formula & space group & system & method & result & lab value \\
\hline
monoclinic benzene (C6H6) & - & - & PET-OMat-S+D3(BJ) (machine-learned potential) & V/N 9 A^3/atom & volume = 8.51 Å³/atom (296 K, diffraction) \\
VPd5As & P4/mmm & - & DFT (r2SCAN) & formation energy -0.4 eV atom⁻¹ & - \\
NbMn2O6 & C2/m & - & rVV10 & mean distance d_avg of the 3 nearest atoms from the O site 1.983 Å & - \\
Pd3Si4 & C2/m & biaxial ε_∥ = +3%, (100) plane & DFT-PBEsol & energy difference ΔE with respect to the unstrained lattice 18.77 meV per atom; mean in-plane stress (negative in compression) 6.145 GPa & - \\
CClN & R3m & - & RPA@r2SCAN & formation energy 0.4 eV atom⁻¹ & - \\
Mg3TiRh4 & P4/mmm & - & DFT-PBEsol & formation energy -0.6 eV atom⁻¹ & - \\
BaLaFe2O5 & P4/mmm & (001)-layered antiferromagnetic order & DFT-PBEsol & net magnetization 0.1 μ_B/atom & - \\
LuSbO4 & P2/c & - & DFT (r2SCAN) & V/N 12 A^3/atom & - \\